Hf2Au (I4/mmm): calculated and measured properties

Lattice constant a. Calculations give 3.227 Å with r²SCAN, 3.182 Å with LDA, 3.236 Å with HSE, 3.21 Å with OFR2, 3.207 Å with GGA-PBEsol, 3.215 Å with r²SCAN+rVV10, 3.224 Å with vdW-DF3-opt2, 3.246 Å with GGA-PBE, 3.24 Å with optB88-vdW, 3.223 Å with r²SCAN+D4, 3.207 Å with HSEsol, 3.202 Å with revPBE+D3, 3.239 Å with PBE0 and 3.205 Å with MS2. In the lab it is 3.231 Å (X-ray powder diffraction).

Volume. Calculations give 19.67 Å³/atom with SCAN, 20.29 Å³/atom with r²SCAN, 20.76 Å³/atom with BEEF-vdW, 20.25 Å³/atom with PET-MAD (a learned potential that was trained on r²SCAN), at its own relaxed structure and not DFT's, 21.07 Å³/atom with LAK, 20.31 Å³/atom with HSE, 20.33 Å³/atom with MACE-MPA-0 (a learned potential that was trained on PBE), at its own relaxed structure and not DFT's, 20.32 Å³/atom with PBE+rVV10L, 21.47 Å³/atom with BLYP, 19.23 Å³/atom with LDA, 20.52 Å³/atom with PBE0, 20.54 Å³/atom with GGA-PBE, 20.92 Å³/atom with rVV10 and 19.79 Å³/atom with GGA-PBEsol. In the lab it is 20.19 Å³/atom (diffraction).

Lattice constant c. Calculations give 11.64 Å with optB88-vdW, 11.42 Å with LDA, 11.66 Å with r²SCAN+D4, 11.62 Å with PBE+D3, 11.48 Å with SCAN, 11.88 Å with B3LYP, 11.55 Å with GGA-PBEsol, 11.71 Å with GGA-PBE, 11.67 Å with r²SCAN, 11.74 Å with PBE0, 11.56 Å with revTPSS, 11.81 Å with revPBE, 11.61 Å with HSE and 11.55 Å with AM05. In the lab it is 11.606 Å (diffraction).